| Crystal | Space group | System | lab value | Functional | Calculated band gap [eV] |
|---|---|---|---|---|---|
| rhombohedral CaBi2Te4 | R-3m | - | - | HSE06 | 1.2 |
| orthorhombic Ca2Si | - | - | band gap = 0.9 eV (298 K) | HSE06 | 0.7 |
| Cs2KCuO2 | P42/mnm | - | - | HSE06 | 2.5 |
| tetragonal Ra6Ni2O9 | I4/m | - | - | r²SCAN+U | 1.8 |
| Cu3BeI5 | C222 | - | - | HSE06 | 3.4 |
| Hg3S2F2 | I213 | - | - | HSE06 with spin-orbit coupling | 3.2 |
| 4H-CdI2 | - | - | band gap = 3.47 eV (an indirect gap, at an unstated temperature, from the absorption edge) | HSE06 | 3.1 |
| Sr2C2S | Cmme | - | - | HSE06 | 2.8 |
| monoclinic HgMoO4 | C2/c | - | - | PBE | 2.4 |
| tetragonal Rb2MgSiS4 | I-4 | - | - | HSE06 | 4.7 |
| rhombohedral ordered CsI0.8Br0.2 | R-3m | - | - | HSE06 | 5.0 |
| LiBOF2 | Pna21 | - | - | PBE | 6.6 |
| tetragonal Ba2RhH5 | I4mm | - | - | G0W0 with spin-orbit coupling | 0.9 |
| trigonal Rb2GeTeO6 | P-31c | - | - | HSE06 | 4.6 |
| trigonal Tl3IrF6 | P-3m1 | - | - | HSE06 | 3.2 |
| orthorhombic ThTaN3 | Pnma | - | - | r2SCAN | 1.0 |
| orthorhombic Li6Zn5O8 | F222 | - | - | HSE06 | 3.7 |
| rhombohedral TlO | R-3m | - | - | r2SCAN | 0.1 |
| monoclinic ZnPN | Cc | - | - | HSEsol | 3.0 |
| orthorhombic Pd2PbSn3 | Fmm2 | - | - | PBEsol | 0.0 |
| scheelite-type HfSiO4 | I41/a | - | HfSiO4 (amorphous): band gap = 6.0 eV | HSE06 | 6.8 |
| LuAgSn | P63mc | - | - | PBE | 0.0 |
| rock-salt NaF | - | - | band gap = 11.6 eV (NaCl structure) | LDA | 6.5 |
| Ca2TeSe | P4/nmm | - | - | HSE06 | 2.4 |
| tetragonal BaGeAs2 | I-42d | without spin polarization | - | PBE | 0.0 |
| orthorhombic Cu2MgSiS4 | Pmn2_1 | - | band gap = 3.2 eV (orthorhombic) | PBE | 1.6 |
| hexagonal Cs3Sb7 | P6_3mc | - | - | r2SCAN | 1.4 |
| monoclinic BaAl2O(BO3)2 | C2 | without spin polarization | BaAl2O(BO3)2 (R32): optical gap = 6.19 eV | r2SCAN | 5.0 |
| Na2Cd(CO3)2 | R-3 | - | - | HSE06 | 5.0 |
| trigonal CaBi2Cl2 | P-3m1 | - | - | HSE06 | 0.8 |
| Rb2NbVBr6 | P-3m1 | - | - | HSE06 | 2.8 |
| scacchite (MnCl2) | - | - | - | HSE06 | 5.1 |